Computed values

We ran HSE12 on ScCuZnAl (F-43m) and found that its atomic volume is 15.6 Å³ per atom.
In experiments on CuBr (F-43m), the volume is 23.09 Å³/atom (diffraction). We ran PBEsol on gamma-copper monobromide and found that its atomic volume is 22.1 Å³ per atom.
When carbonyl sulphide (COS) (R3m) (under 4 GPa) is calculated with r2SCAN+D3(BJ)-ATM, the atomic volume is 16.2 Å³ per atom.
We ran vdW-DF on Mg2Al2Se3Te2 (P-3m1) and found that its atomic volume is 28.3 Å³ per atom.
We ran PBEsol on Ga4Al2PSb5 (R3) (biaxial ε∥ = -3%, (10-10) plane) and found that its atomic volume is 26.2 Å³ per atom.
When HfV3Co4Si4 (Pm) is calculated with PET-OMat-S (machine-learned potential), the atomic volume is 12.7 Å³ per atom.
We ran PET-OMAD-S (machine-learned potential) on orthorhombic magnesium silicon nitride and found that its atomic volume is 10.7 Å³ per atom.
When Sb2Al3PAs4 (Imm2) is calculated with r2SCAN, the atomic volume is 26.3 Å³ per atom.
We ran PBEsol on Ge4Si3 (R3m) and found that its atomic volume is 21.5 Å³ per atom.
When TiSn2 (Fddd) is calculated with HSE06, the atomic volume is 22.2 Å³ per atom.
We ran r2SCAN on GeSi2 (P-3m1) (biaxial ε∥ = -1.2%, (0001) plane) and found that its atomic volume is 20.5 Å³ per atom.
When Pb6SSe4Te (P3m1) (biaxial ε∥ = -1.2%, (0001) plane) is calculated with GFN1-xTB (tight binding), the atomic volume is 26.2 Å³ per atom.